## tin cadmium sulfide (SnCdS2) (space group P4/mmm), [100] axis strained uniaxially by +2%
r2SCAN results
remark: without LO-TO splitting
highest Γ-point phonon frequency: 193 cm⁻¹

## HfNb2CN2 (space group P3m1)
SevenNet-0 (machine-learned potential) results
remark: without LO-TO splitting
highest Γ-point phonon frequency: 542 cm⁻¹

## Rb2PtF6 (space group P-3m1)
PBE results
remark: without LO-TO splitting
highest Γ-point phonon frequency: 550 cm⁻¹

## calcium hafnium sulfide (space group P3m1), at the lattice parameters of SrHfS3
PBE results
remark: without LO-TO splitting
highest Γ-point phonon frequency: 324 cm⁻¹

## Sr2GaVN4 (space group P4mm)
PET-OMat-S (machine-learned potential) results
remark: without LO-TO splitting
highest Γ-point phonon frequency: 867 cm⁻¹

## SiGe (space group P-6m2), -1.5% biaxial strain in the (10-10) plane
PBE results
remark: without LO-TO splitting
highest Γ-point phonon frequency: 471 cm⁻¹
measured: Si0.5Ge0.5 (diamond-type random alloy, Fd-3m): highest zone-centre phonon 490 cm⁻¹ (film, 300 K, Raman scattering)

## Cd2BiAsTe6 (space group P31m)
MACE-MPA-0 (machine-learned potential) results
remark: without LO-TO splitting
highest Γ-point phonon frequency: 189 cm⁻¹

## Th2Cu (space group I4/mcm)
PBEsol results
remark: without LO-TO splitting
highest Γ-point phonon frequency: 146 cm⁻¹

## alpha-cristobalite silicon(IV) oxide, (100) biaxial strain, ε = -1%
PBEsol results
remark: without LO-TO splitting
highest Γ-point phonon frequency: 1182 cm⁻¹
measured: unstrained SiO2 (P41212): highest zone-centre phonon 1196 cm⁻¹ (powder, infrared spectroscopy)

## Sn3SeTe2 (space group P-3m1), -2.25% equibiaxial strain in (0001), other strain components zero
PBE results
remark: without LO-TO splitting
highest Γ-point phonon frequency: 146 cm⁻¹

## barium calcium molybdenum oxide (Ba2CaMoO6) (space group I4/m)
PBE results
remark: without LO-TO splitting
highest Γ-point phonon frequency: 757 cm⁻¹
measured: Ba2CaMoO6 (Fm-3m): highest zone-centre phonon 802 cm⁻¹ (powder, Raman)

## Au2ClI (space group Amm2)
LDA results
remark: without LO-TO splitting
highest Γ-point phonon frequency: 187 cm⁻¹